## BaAu2PbTe4 (I222)
WC results
remark: doubtful: it relaxed to a cell whose proportions differ from the given one's by over 8%
formation enthalpy: -0.44 eV atom⁻¹

## BaWF6 (Fm-3m), +2% [001] uniaxial strain
r2SCAN meta-GGA results
softest optical mode frequency at q = 0 (negative if unstable): 22.68 cm-1

## LiK2Rb2F5 (C2/m)
r2SCAN meta-GGA results
⟨d⟩ from the Li site to its 6 NNs: 2.378 Å

## TaPtIn (F-43m)
DFT (PBEsol) results
elastic constant C44: 80.74 GPa
Poisson's ratio (Hill): 0.322
longitudinal wave speed cL in a polycrystal: 4.448 km s⁻¹
isotropic aggregate VS: 2.278 km s⁻¹
θD from elastic constants: 280.9 K

## In3GaAl2Sb6 (Pmm2)
HSE06 hybrid DFT results
calculated direct gap Eg,dir: 0.865 eV
hole eff. mass (directional harmonic avg.): 0.110 m₀

## Hf2SSe3 (C2/m)
DFT-LDA results
calculated direct gap Eg,dir: 0.477 eV
experiment: Hf2SSe3 (alloy, P-3m1): band gap 1.35 eV (300 K, optical absorption edge)

## ScAlN2 (Cmmm)
DFT-LDA results
remark: doubtful: the cell and its end members may not have kept one structure
enthalpy of mixing ΔH_mix from the P42/mnm end members AlN and ScN: 91.94 meV atom⁻¹

## Sn3SiGe4 (Cm), under an applied pressure of 0.5 GPa
HSE06 hybrid DFT results
calculated electronic band gap: 0.00 eV